{"compound": "α-Sn", "space_group": "Fd-3m", "system": "(111) surface, 11.3 Å film, hydrogen-capped", "method": "r2SCAN", "E_vac − E_CBM [eV]": 4.4}
{"compound": "MoN", "space_group": "P6_3/mmc, No. 194", "method": "PBEsol", "density of states within about 0.4 eV of the Fermi energy [states/eV per atom]": 0.400}
{"compound": "WMo", "space_group": "Cmmm", "system": "(100) surface, 7.9 Å film", "method": "PBEsol", "specific surface energy [J/m²]": 4.1}
{"compound": "In2Ag3Au", "space_group": "Pm, No. 6", "method": "PET-OMat-S (machine-learned potential)", "average volume per atom [A^3/atom]": 20}
{"compound": "GeO2", "system": "(100) film, about 11 Å thick, with Se for the outermost O", "method": "PBE", "remark": "doubtful", "density of states within about 0.2 eV of the Fermi energy [states/eV per atom]": 0.097}
{"compound": "SnSi2Ge3", "space_group": "P3m1, No. 156", "method": "MACE-MPA-0 (machine-learned potential)", "average volume per atom [A^3/atom]": 24}
{"compound": "GaIn3N3As", "space_group": "P3m1, No. 156", "system": "(11-20) facet, 3.6 Å thick film", "method": "PBEsol", "E_vac − E_VBM [eV]": 5.4}
{"compound": "Ni2LaSi", "space_group": "R-3m, No. 166", "system": "(11-20) facet, 4.0 Å thick film", "method": "PBEsol", "work function φ [eV]": 3.8}
{"compound": "rock-salt ZrN", "space_group": "Fm-3m, No. 225", "method": "rev-vdW-DF2", "average volume per atom [A^3/atom]": 12, "observed": "volume 11.99 Å³/atom (diffraction)"}
{"compound": "Sn2Cd2Ni3", "space_group": "C2/m, No. 12", "system": "(001) facet, 14.7 Å thick film", "method": "PBE", "density of states within about 0.2 eV of the Fermi energy [states/eV per atom]": 0.679}
{"compound": "γ-Ge3N4", "space_group": "Fd-3m", "system": "Al substituting for Ge (4-fold site), 1 in 12", "method": "MACE-MPA-0 (machine-learned potential)", "energy of substitution [eV]": -2.8}
{"compound": "wurtzite AlP", "space_group": "P6_3mc, No. 186", "system": "(10-10) facet, 10.0 Å thick film", "method": "LDA", "E_vac − E_VBM [eV]": 5.8}
{"compound": "HfSSe", "space_group": "P3m1, No. 156", "system": "two-dimensional crystal, 1 monolayer", "method": "PBE0@PBE", "E_vac − E_VBM [eV]": 6.5}
{"compound": "Zn3SSeTe", "space_group": "P3m1", "method": "PBE0@PBE", "calculated bandgap [eV]": 1.9}
{"compound": "PdSr2O3", "system": "(001)-cut slab, thickness: approx. 13 Å", "method": "PBEsol", "length of lattice vector a [Å]": 3.507, "unit cell dimension b [Å]": 3.983, "mean nearest-neighbour (NN) spacing [Å]": 2.168, "thickness d from the bottommost to the topmost atom [Å]": 10.42}
{"compound": "elpasolite FeNaRb2F6", "system": "point defect Ba(Rb), 1 out of 8", "method": "r2SCAN", "calculated max. energy gap near EF [eV]": 2.752, "calculated HOMO-LUMO gap [eV]": 0.000}
{"compound": "InNi2Zr2", "space_group": "P4/mbm, No. 127", "system": "(100) facet, 10.7 Å thick film", "method": "PBEsol", "specific surface energy [J/m²]": 2.1}
{"compound": "BiSbAsPO10", "space_group": "P1, No. 1", "method": "MACE-MPA-0 (machine-learned potential)", "average volume per atom [A^3/atom]": 14}
{"compound": "chalcopyrite SnMgAs2", "system": "point defect As(i)[0], periodic cell with 32 atoms", "method": "RPBE", "remark": "doubtful", "net spin magnetic moment per cell [μ_B]": 0.459, "maximum atom-resolved spin moment [μ_B]": 0.116}
{"compound": "α-SnSe", "space_group": "Pnma", "system": "sheet, 3 layers", "method": "HSE06@PBE", "calculated direct band gap [eV]": 1.408, "observed": "bulk SnSe (orthorhombic (GeS-type, Pnma)): smallest direct gap 1.07 eV (single crystal, 20 K, photoreflectance)"}
{"compound": "Sn3Si2CGe4", "space_group": "Imm2, No. 44", "system": "(100) facet, 4.0 Å thick film", "method": "PBE+D3(BJ)", "E_vac − E_CBM [eV]": 4.1}
{"compound": "NbS2Cl2", "space_group": "C2/m, No. 12", "system": "point defect Vac(Nb)[0], periodic cell with 30 atoms", "method": "PBE+D3(BJ)", "calculated max. energy gap near EF [eV]": 0.702, "calculated HOMO-LUMO gap [eV]": 0.000, "observed": "undoped NbS2Cl2 (C2/m): band gap 1.89 eV (single crystal, 298 K, indirect, optical absorption)"}
{"compound": "CdCaI4", "space_group": "P2/m, No. 10", "method": "PBE+D3(BJ)", "remark": "doubtful", "directionally averaged hole effective mass (harmonic mean) [mₑ]": 0.831}
{"compound": "InTeI", "space_group": "P2_1/c, No. 14", "system": "two-dimensional crystal, 1 monolayer", "method": "HSE06@PBE", "calculated bandgap [eV]": 2.0}
{"compound": "MnTiBa2O6", "space_group": "Fm-3m, No. 225", "method": "PBEsol", "remark": "not the ground state", "calculated max. energy gap near EF [eV]": 0.905, "calculated HOMO-LUMO gap [eV]": 0.905}
{"compound": "GaAs", "method": "GFN1-xTB (tight binding)", "average volume per atom [A^3/atom]": 24, "observed": "volume 22.59 Å³/atom (diffraction)"}
{"compound": "Al2YLaO6", "space_group": "R32, No. 155", "system": "point defect Vac(O)[0] (5-fold site), periodic cell with 40 atoms", "method": "PBE", "largest displacement magnitude among host-lattice atoms [Å]": 0.258}
{"compound": "Sb6STe8", "space_group": "C2/m, No. 12", "system": "two-dimensional crystal, 1 monolayer", "method": "PET-OMat-S+D3(BJ) (machine-learned potential)", "E_f [eV per atom]": -0.1}
{"compound": "Ba2Li2CS", "space_group": "P-6m2", "system": "(11-20) surface, 4.1 Å film", "method": "PBEsol", "specific surface energy [J/m²]": 0.4}
{"compound": "AlGaMgO4", "space_group": "R3m", "method": "BLYP", "calculated bandgap [eV]": 2.8}
{"compound": "Nb2CN", "space_group": "R-3m, No. 166", "system": "(11-20) facet, 7.8 Å thick film", "method": "PBE", "work function φ [eV]": 3.7}
{"compound": "ScYN2", "space_group": "C2/m, No. 12", "system": "(010) facet, 8.3 Å thick film", "method": "PBE", "calculated bandgap [eV]": 0.3}